vdW-DF-cx gives ordered TiS1.5Te0.5 (P3m1) (on the lattice of Mo2S3Te) a magnetic moment of 0.00 μB per atom.
In experiments on unstrained CsH2PO4 (P21/m), the refractive index is 1.524 (at 589 nm, greatest principal value, optical microscopy). PBEsol predicts that CsH2PO4 (P21) (-2.4% biaxial strain in the (001) plane, other dimensions held) has a mean electronic relative permittivity of 2.518 and a long-wavelength refractive index (mean over directions) of 1.587.
In the lab, BaTiO3 (P4mm) shows a band gap of 3.55 eV (polycrystal, optical band gap). GW (G₀W₀@PBE) gives tetragonal BaTiO3 (P4mm) a calculated band gap of 3.36 eV.
PBE predicts that Ba2Ca3FeAl8 (R3m) has a magnetic moment of 0.16 μB per atom.
PBEsol gives Sc2GeSiO7 (Cm) (-3% biaxial strain in the (001) plane) a longest distance from Ge to its first shell of neighbours of 1.764 Å and a strain normal to the (001) plane of 3.117 %.
In the lab, unstrained WO3 (P21/c) shows a volume of 13.24 Å³/atom (diffraction). LDA gives ReO3-type WO3 (-0.8% uniaxial strain along [001]) a volume of 13.5 Å³ per atom.
GW (G₀W₀@PBE) gives HfSiZr2O8 (I-42m) a calculated smallest direct gap of 6.272 eV.
r2SCAN predicts that CdV2O5 (Pmmn) has a magnetic moment of 0.00 μB per atom.
rev-vdW-DF2 gives Ge2SbAlTe5 (P3m1) a formation energy of -0.18 eV per atom.
WC gives Sc2HfO5 (Cmc21) (-2.4% uniaxial strain along [100]) (remark: doubtful) an electron effective mass of 1.75 electron masses.
LDA gives w-BN (-3% uniaxial strain along [0001]) a hole mass (harmonic mean over directions) of 0.777 m_e, an energy relative to the unstrained cell of 18.67 meV/atom and a uniaxial stress, positive in tension of -35.65 GPa.
PBEsol predicts that Fe3SbO7 (R3m) has a calculated band gap of 0.00 eV.
HSE06+D3(BJ)-ATM predicts that In2GaAlO6 (P-6m2) (+3% uniaxial strain along [11-20], other dimensions held) has a calculated smallest direct gap of 3.840 eV.
LDA gives Zr3O (R32) (-3% uniaxial strain along [11-20], other dimensions held) a density of states within about 0.4 eV of the Fermi level of 0.630 states/eV per atom, an energy relative to the unstrained cell of 11.58 meV/atom and a uniaxial stress, positive in tension of -7.246 GPa.
PBEsol gives Sr2HfSnO6 (P4/mmm) a shear modulus (Hill average) of 99.38 GPa, a Young's modulus (Hill average) of 248.8 GPa, an elastic constant C11 of 337.9 GPa, an elastic constant C12 of 78.12 GPa and an elastic constant C13 of 81.82 GPa.
LDA predicts that a sheet of Sn3Se5S (-1% biaxial strain in its plane) has an electron effective mass of 0.32 electron masses.